Simulation summary

Formula, Symmetry, System, Theory, Remark, Electron affinity [eV], experiment
In3Ga3S3Te2Se, -, sheet, DFT-PBEsol, doubtful, 3.69, -
ordered Sn0.5Si0.5O2(010), No. 65, 9.7 Å film, rev-vdW-DF2, -, 5.79, -
H2NiO2, No. 164, "2D sheet, 2 layers", DFT-r2SCAN, -, 0.82, -
α-PbO2-type germanium dioxide(001), -, 7.2 Å film, HSE06@PBE, -, 4.99, -
MgGeAs2, Pna21, "(010) surface, 8.4 Å film", DFT-PBEsol, -, 4.19, -
In3AsSb2(100), No. 119, 6.8 Å film, DFT-PBEsol, -, 4.51, -
ZrSiC2(10-10), No. 186, 8.5 Å film, DFT-PBEsol, -, 2.95, -
gallium nitride(10-10), -, 5.5 Å film, DFT-PBEsol, -, 3.87, "electron affinity = 4.06 eV ((10-10) face, scanning tunnelling spectroscopy in vacuum)"